Calculated properties

crystal; space group; system; method; remark; result; experiment
Co4AgRu5; P4/mmm; +2% uniaxial strain along [100], other dimensions held; PBEsol; -; "average DOS within approximately ±0.2 eV of the Fermi level 1.251 states/eV per atom; electron spin polarization in an energy window around EF -10.68 %; largest atomic spin magnetic moment 0.954 μ_B; E(ε) − E(0) 6.464 meV atom⁻¹; applied uniaxial stress (σ > 0 for tension) 8.232 GPa"; -
trigonal LaLiCdAs₂; P3m1; -; mTASK; -; electron band mass 0.61 mₑ; -
cubic Laves phase NbCo₂; -; uniaxially strained by -2.4% along [111]; r2SCAN-L; -; "average DOS within approximately ±0.2 eV of the Fermi level 1.573 states/eV per atom; E(ε) − E(0) 8.779 meV atom⁻¹; applied uniaxial stress (σ > 0 for tension) -8.900 GPa"; -
gray arsenic; -; biaxially strained by +1.2% in the (0001) plane; PBEsol+D3(BJ); -; volume per atom 20.1 Å³ per atom; unstrained As (R-3m): volume = 21.53 Å³/atom (diffraction)
trigonal MgCdS₂; P3m1; biaxially strained by +2% in the (101̄0) plane; LDA; -; electron band mass 0.18 mₑ; -
hexagonal Zr₂Mn₃Ga; P6₃/mmc; -; PBE; -; formation energy from the elements -0.29 eV atom⁻¹; -
hexagonal ReCo₃; P6₃/mmc; constrained to the ReIr₃ lattice; MS1; -; magnetization M 1.36 Bohr magnetons per atom; -
RbAg3F6; Cmmm; -; r2SCAN; -; average DOS within approximately ±0.2 eV of the Fermi level 0.416 states/eV per atom; -
monoclinic C₈H₆S₂; P2₁/c; +1.5% strain along the [001] axis, no transverse cell relaxation; HSE06+D3; -; "calculated min. direct gap 3.601 eV; hole eff. mass (directional harmonic avg.) 5.393 mₑ; E(ε) − E(0) -0.046 meV atom⁻¹; applied uniaxial stress (σ > 0 for tension) 0.138 GPa"; -
tetragonal cadmium(II) sulfide (CdS); P4₂/mnm; -; PBEsol; -; formation energy from the elements -0.58 eV atom⁻¹; CdS (α, wurtzite, P63mc): formation enthalpy = -34.5 kcal/mol (298 K)
monoclinic Li₅RuO₄; C2/m; -; MACE-MPA-0 (machine-learned potential); -; volume per atom 10.7 Å³ per atom; -
orthorhombic SrCo₂O₃; Cmmm; [001]–[010] shear strain: +3.38%; HSE06; doubtful; magnetization M 0.33 Bohr magnetons per atom; -
Pd3Ni13; P-6m2; at 10 GPa; r2SCAN; -; magnetization M 0.68 Bohr magnetons per atom; -
tetragonal IrCoAl₂; P4/mmm; biaxially strained by +1% in the (001) plane; r2SCAN; -; calculated bandgap energy 0.00 eV; -
CaCoNiSiGe; P4mm; -; MACE-MPA-0 (machine-learned potential); -; bulk modulus K 98 GPa; -
rock-salt tantalum monocarbide; Fm3̄m; biaxially strained by -0.8% in the (001) plane; r2SCAN; without LO-TO splitting; maximum zone-center phonon frequency (no LO-TO splitting) 562 cm-1; -
A15 Nb₃Pt; -; -; HSE12s; -; average DOS within approximately ±0.2 eV of the Fermi level 1.020 states/eV per atom; -
tetragonal NaGaTe₂; P4̄m2; biaxially strained by +1% in the (001) plane; HSE06; -; "calculated min. direct gap 1.171 eV; median optical transition energy 5.310 eV; E(ε) − E(0) 0.955 meV atom⁻¹; average in-plane normal stress (+ tensile, − compressive) 0.506 GPa"; -
Cu2HgSnS4; I-42m; -; MS1; -; calculated bandgap energy 0.00 eV; band gap = 0.9 eV (powder, diffuse reflectance)
orthorhombic RuIrCu₂Al₂; Fmm2; -; r2SCAN-L; -; formation energy from the elements -0.09 eV atom⁻¹; -
monoclinic FeSeO; P2₁/c; biaxially strained by -1.2% in the (100) plane; r2SCAN; -; "E(ε) − E(0) 4.544 meV atom⁻¹; average in-plane normal stress (+ tensile, − compressive) -5.017 GPa"; -
tetragonal calcium metatantalate (CaTa₂O₆); P4/mmm; -; MN15; -; calculated bandgap energy 5.29 eV; CaTa2O6 (phase not stated): band gap = 4.0 eV
CaYPTe; R3m; -; AM05+U; doubtful: the gap is so narrow that the bands may be inverted; electron band mass 0.30 mₑ; -
hexagonal MoPtTe₄; P6̄m2; -; rev-vdW-DF2; -; volume per atom 25.5 Å³ per atom; -
Co4Al3Ni; Immm; -; EAM (force field); -; bulk modulus K 142 GPa; -
monoclinic C₆H₁₄N₄O₆; P2₁/c; biaxially strained by +4.5% in the (100) plane; rVV10; -; "E(ε) − E(0) 2.291 meV atom⁻¹; average in-plane normal stress (+ tensile, − compressive) 0.864 GPa"; -
Sr3SnSe; Pm-3m; -; r2SCAN; -; bulk modulus K 31 GPa; -
LaCuAg3Si2; Amm2; +3% biaxial strain in the (001) plane; vdW-DF2; -; average DOS within approximately ±0.2 eV of the Fermi level 0.367 states/eV per atom; -
cubic ZrP₁₂; Fm3̄m; -; LDA; -; volume per atom 18.5 Å³ per atom; -
orthorhombic Cs₃NbO₄; Imm2; biaxially strained by -1.5% in the (001) plane; PBEsol; -; electron band mass 0.53 mₑ; -
tetragonal carbon disulphide (CS₂); P4₂/mnm; -; v2-sregTM; doubtful; hole eff. mass (directional harmonic avg.) 1.210 mₑ; -
Al5As4Bi; I-4; -; HSE06; -; volume per atom 24.4 Å³ per atom; -